CoAl2 (Fm-3m, no. 225); r²SCAN+rVV10; volume 14.7 Å³ per atom
AlPt (P4/mmm, no. 123); GGA-PBEsol; lowest optical phonon at the zone centre (negative if imaginary) 222.8 cm⁻¹
SnSi3 (C2/m, no. 12); LDA; volume 22.7 Å³ per atom
InTiPt6 (P4/mmm, no. 123); HSE; volume 15.5 Å³ per atom
InAl3Ga3P4Sb3 (Cm, no. 8), biaxially strained by +3% in the (001) plane; GGA-PBEsol; volume 25.1 Å³ per atom
In4Sn2SeS (I-4, no. 82); r²SCAN; density 5.225 g/cm³; mean distance to the nearest neighbour 2.712 Å; lattice constant a 6.307 Å; lattice constant c 12.91 Å; mean distance from Se to its 4 nearest neighbours 2.768 Å; mean distance from S to its 4 nearest neighbours 2.670 Å
Y2OSeF2 (R-3m); GGA-PBEsol; elastic Debye temperature 426.6 K
SrSc2Se4 (Fd-3m, no. 227), at the lattice parameters of SrLu2Se4; r²SCAN; lowest optical phonon at the zone centre (negative if imaginary) 67.49 cm⁻¹; mean electronic relative permittivity 5.802; long-wavelength refractive index (mean over directions) 2.409; birefringence (extraordinary less ordinary index) 0.000
CsNa2ScP2O8 (P-3m1, no. 164); GGA-PBEsol; lowest optical phonon at the zone centre (negative if imaginary) -132.1 cm⁻¹; mean electronic relative permittivity 3.043; long-wavelength refractive index (mean over directions) 1.744; birefringence (extraordinary less ordinary index) -0.026
Ga2BiSbO8 (Immm); HSE; computed band gap 1.76 eV
Rh5Ge3 (Cmmm, no. 65); HSE; density of states within about 0.2 eV of the Fermi level 0.304 states/eV per atom
Al3BP4 (P-4m2); r²SCAN (remark: without LO-TO splitting); top optical phonon 637 cm⁻¹
Hf2Pt2AlSb (I-42d, no. 122); GGA-PBEsol; shear modulus (Hill average) 68.21 GPa; Young's modulus (Hill average) 178.0 GPa; elastic constant C11 227.3 GPa; elastic constant C12 116.0 GPa; elastic constant C13 113.8 GPa
NbRuCuAl (F-43m, no. 216); RPA@r²SCAN; energy of formation -0.30 eV per atom
Ag2Zn2AlInSe6 (P1, no. 1); HSE; energy of formation -0.71 eV per atom
Nb6PtSn (Pm-3, no. 200); GGA-PBEsol; lowest optical phonon at the zone centre (negative if imaginary) 79.89 cm⁻¹
AuAl6Si2 (P-62m, no. 189); HISS (remark: doubtful); density of states within about 0.2 eV of the Fermi level 0.277 states/eV per atom
SiSn (P-6m2, no. 187), biaxially strained by +1% in the (0001) plane; r²SCAN; volume 27.6 Å³ per atom
MgLa2HfO6 (R-3, no. 148), at the lattice parameters of MgLa2GeO6; GGA-PBEsol (remark: without LO-TO splitting); top optical phonon 818 cm⁻¹
Cu2O3 (Fdd2); r²SCAN; mean electron mass 1.09 electron masses
LaZn2 (P6/mmm, no. 191); HSE; volume 23.2 Å³ per atom [measured: LaZn2 (Imma): volume 23.00 Å³/atom (diffraction)]
Ti2SbS (R3m, no. 160); LDA; density of states within about 0.2 eV of the Fermi level 0.702 states/eV per atom; mean Fermi velocity 3.621 10⁵ m/s
LaSb2O4I (P4/mmm, no. 123); MACE-MPA-0 (machine-learned potential) (remark: without LO-TO splitting); top optical phonon 481 cm⁻¹
Sb2S2Se (R-3m, no. 166), biaxially strained by -0.75% in the (0001) plane; rVV10; lowest optical phonon at the zone centre (negative if imaginary) 52.03 cm⁻¹